At the HSE06+D3 level, kesterite Cu₂ZnSiTe₄ shows a total magnetic moment per atom of 0.00 μB per atom.
According to linear response in r2SCAN, C49-titanium disilicide has an electron-phonon coupling strength of 0.20.
At the r2SCAN level, calcium scandate (CaSc₂O₄) (Pnma) shows an a-axis lattice thermal conductivity at 300 K (r2SCAN, phonon BTE) of 4.88 W/(m·K), a κ_lat,b (300 K, BTE, r2SCAN) of 11.16 W/(m·K), a κph ∥ c (300 K, BTE, r2SCAN) of 4.74 W/(m·K), a r2SCAN BTE mean free path Λ50 at 50% thermal conductivity accumulation at 300 K of 20.4 nm, a direction-averaged phonon thermal conductivity of the isotopically pure crystal at 300 K from the Boltzmann transport equation with r2SCAN of 6.96 W/(m·K) and a proportion of heat-carrying phonon scattering due to four-phonon interactions in an r2SCAN BTE calculation at 300 K of 9.8 %.
At the r2SCAN level, La3Pd4Ge4 (Immm) shows a ΔEf of -0.97 eV per atom.
At the HSE06 level, corundum-type indium(III) sulfide shows a total magnetic moment per atom of 0.00 μB per atom.
At the r2SCAN, from the optical spectrum level, PrSn₂ (Cmmm) shows a Drude plasma frequency of 3.16 eV.
According to AMSET without the carriers' screening of phonons (r2SCAN's bands fitted to HSE06's, with spin-orbit coupling), Pb₅Ti₅O₁₄ (P1) has a hole mobility at 300 K (AMSET) of 3 cm²/Vs, a (S²σ)_max for hole doping (AMSET, T = 300 K) of 1.9 μW/(cm K²), a Seebeck coefficient calculated with AMSET at 300 K and a hole concentration of 10¹⁹ cm⁻³ of 393 μV/K, a peak p-type ZT at 300 K with an assumed lattice thermal conductivity of 0.05, a second-best-axis μp at 300 K computed with AMSET of 2 cm²/Vs and a Fröhlich scattering rate for holes in the pristine material at 300 K of 166.1 per ps.
According to PBEsol, with HSE06's band energies, ilmenite-type calcium stannate has a μ(m*_DOS/m0)^(3/2) for holes of 130 cm²/Vs and an in-plane hole mobility (ab plane of a tetragonal, trigonal or hexagonal crystal) of 3 cm²/Vs.
At the HSE06 level, double perovskite Ba2ScTaO6 (Fm-3m) shows a calculated energy gap of 4.68 eV. In experiments on it, the band gap is 4.66 eV (powder, diffuse reflectance).
At the r2SCAN+rVV10 level, γ-GeTe (Pnma) shows a bulk modulus B of 29 GPa. Measurements on GeTe (rhombohedral, R3m) find a bulk modulus of 38.7 GPa (ceramic, 300 K, derived from ultrasonic sound velocities).
At the DD-RSH-CAM with spin-orbit coupling level, Zn₂SiTe₄ (I4̄2m) shows a calculated energy gap of 1.90 eV.
At the r2SCAN+rVV10 level, TlTaSe₃ (Pnma) shows a ΔEf of -0.76 eV per atom.
According to r2SCAN, the (102̄) face of Ba₄P₂O (P2₁/c) has a specific surface energy of 0.43 J/m^2.
At the an independent-particle absorption spectrum (r2SCAN, shifted to HSE06's gap) level, orthorhombic bismuth tantalate shows a calculated absorption onset relative to the band gap of 0.31 eV, a birefringence at a wavelength of 589 nm of 0.037 and a refractive index at 589 nm of 2.29.
At the r2SCANh level, rock-salt CaO (Fm-3m) shows a total magnetic moment per atom of 0.00 μB per atom.
At the AMSET without the carriers' screening of phonons (r2SCAN's bands fitted to HSE06's, with spin-orbit coupling) level, LuZnGaO4 (P2/m) (temperature: 600, bands: hse06, carriers: holes, doping: 19) shows a hole mobility at 600 K (AMSET) of 1 cm²/Vs, a second-best-axis μp at 600 K computed with AMSET of 1 cm²/Vs, a POP share of the total hole scattering rate at 600 K (pure crystal) of 98 %, a Fröhlich scattering rate for holes in the pristine material at 600 K of 665.8 per ps, an AMSET-calculated mobility at 600 K for a hole concentration of 10¹⁹ cm⁻³ of 1 cm²/Vs and an AMSET electrical conductivity at 600 K for a hole concentration of 10¹⁹ cm⁻³ of 1 S/cm.
At the r2SCAN's bands and phonons, by Fröhlich's formula level, BeAl₂SiN₄ (I4̄2m) shows a Fröhlich coupling constant α of the more strongly coupled carrier (r2SCAN phonons) of 2.0.
According to r2SCAN+rVV10, the (010) face of Ga₄SnSe₇ (Pc) has an ionization potential of 5.73 eV.
At the r2SCAN level, TiWTc (Cmcm) shows a G of 127 GPa and a Young's modulus E of 326 GPa.
At the r2SCAN+rVV10 level, InBi2Te (P4/mmm) shows a ΔEf of -0.13 eV per atom.
At the r2SCAN level, Sc₄AsSe₃ (R3̄m) shows a G of 51 GPa and a Young's modulus E of 128 GPa.
At the r2SCAN+rVV10 level, TlLaSe₂ (R3̄m) shows a bulk modulus B of 41 GPa.
At the PBEsol+U, on the structure from r2SCAN+U, of the electrons alone, at long wavelengths level, Co₂Mn₃O₈ (Pmn2₁) shows a refractive index n of 2.888 and an optical anisotropy Δn of 0.517.
At the r2SCAN+rVV10 level, CuAu-ordered GaAlAs₂ (P4̄m2) shows a mass density of 4.53 g/cm^3, a formation energy ΔEcp relative to the most competing phases of 4 meV/atom and a cohesive energy (E_coh) of 3.74 eV per atom.
According to strained cells' levels (r2SCAN, without spin-orbit coupling), Cu₂MgGeSe₄ (I4̄2m) has a CBM deformation potential E_def of 5.2 eV.
At the HSE06 level, Ca₂PbSi₃O₉ (P1̄) shows a HSE06 lattice thermal conductivity in the a direction at 300 K from the phonon BTE of 1.79 W/(m·K), a b-axis lattice thermal conductivity at 300 K (HSE06, phonon BTE) of 1.71 W/(m·K), a lattice thermal conductivity along the c axis at 300 K (BTE, HSE06) of 1.54 W/(m·K), a κ-weighted median phonon MFP (HSE06, BTE, 300 K) of 20.8 nm, a κL,avg (300 K, isotopically pure, BTE, HSE06) of 1.73 W/(m·K) and a 4-phonon scattering normalised by total scattering for heat-transporting modes at 300 K (phonon Boltzmann equation, HSE06 hybrid DFT) of 8.7 %.
According to r2SCANh, strontium thiogallate (SrGa₂S₄) (Fddd) has a ΔEf of -1.41 eV per atom.
According to r2SCAN, Tm3InC (Pm-3m) has a ΔEf of -0.73 eV per atom.
At the Boltzmann equation in r2SCAN+U level, Hg₂Mn₃O₈ (C2/m) (remark: without scattering by spins) shows a ratio of maximum to minimum directional lattice thermal conductivity at 300 K from the Boltzmann transport equation with r2SCAN+U of 1.79, a lowest directional κL at 300 K (r²SCAN+U) of 3.98 W/(m·K) and a directionally averaged κL at 300 K (BTE, r2SCAN+U) of 5.30 W/(m·K).
According to the Bethe-Salpeter equation (on r2SCAN's bands), melilite-type Ba₂MgGe₂O₇ has a BSE binding energy of the lowest singlet exciton of 0.755 eV, a singlet–triplet exchange splitting of the lowest exciton of 262.7 meV, an oscillator strength of the first bright exciton along its strongest polarization direction of 0.2 per nm³, a total oscillator strength of the lowest bright exciton of 0.159 per nm³, an energy of the first non-dark singlet exciton relative to the lowest singlet of 0.000 meV and an offset of the lowest optically bright exciton above S1 of 0.000 meV.
At the AMSET without the carriers' screening of phonons (r2SCAN's bands fitted to HSE06's, with spin-orbit coupling) level, antimony(III) telluride (Sb₂Te₃) (Pnma) shows a Seebeck coefficient calculated with AMSET at 600 K and a hole concentration of 10¹⁹ cm⁻³ of 384 μV/K, a Fröhlich scattering rate for holes in the pristine material at 600 K of 145.4 per ps and a POP share of the total hole scattering rate at 600 K (pure crystal) of 81 %.
At the r2SCAN level, the (001) face of Nb₅InC₂ (Immm) shows a specific surface energy of 2.00 J/m^2.